DFT results

1. Rh2P (Fm-3m): vdW-DF-cx computed band gap Eg 0.00 eV [lab value: band gap 0 eV (C1, a metal, no gap)]
2. Ti₃Ta₅C₄ (P3m1, No. 156): GGA-PBEsol computed band gap Eg 0.00 eV
3. BaPbZr₂O₆ (Pmm2, No. 25), strained +4.5% in shear between [001] and [100]: RPBE computed band gap Eg 3.37 eV
4. Zr₃WGe₃Si₅ (P2, No. 3): r2SCAN+rVV10 computed band gap Eg 0.00 eV
5. Hf2VC3 (P2/m): r²SCAN computed band gap Eg 0.00 eV
6. In₃Al₅N₈ (Pm, No. 6): HSE computed band gap Eg 2.83 eV
7. cubic perovskite CsPbBr₃, under 4.5 GPa: GW (G0W0@PBE) computed band gap Eg 1.58 eV
8. BaTiO₃ (Amm2, No. 38), +4.5% axial strain along [100] at fixed cross-section: GW (G0W0@PBE) computed band gap Eg 3.87 eV [lab value: unstrained BaTiO3 (P4mm): band gap 3.4 eV (bulk)]
9. Li₆SnWS₈ (P4̄2m, No. 111), in the Li₆GeWS₈ lattice: GGA-PBEsol (remark: doubtful: the gap is so narrow that the bands may be crossed or inverted) computed band gap Eg 0.08 eV
10. MgZn₃O₄ (P3m1, No. 156): r²SCAN computed band gap Eg 1.51 eV [lab value: MgZn3O4 (alloy, P63mc): band gap 3.83 eV (film, optical absorption)]
11. rock-salt NaF: GW (G0W0@PBE) computed band gap Eg 10.64 eV [lab value: band gap 11.5 eV]
12. Hf₃TiO₈ (P4̄m2, No. 115): MS2 computed band gap Eg 2.80 eV
13. Y₂ScGaN₄ (R3̄m, No. 166), -3% [11̄00] uniaxial strain: r²SCAN computed band gap Eg 0.99 eV
14. ScGaAlInO6 (R3): HSE computed band gap Eg 5.07 eV
15. YScGaN₃ (P3m1, No. 156): GGA-PBE computed band gap Eg 0.85 eV
16. Hf₃ZrSe₈ (P4̄m2, No. 115): HSE06@PBE computed band gap Eg 1.05 eV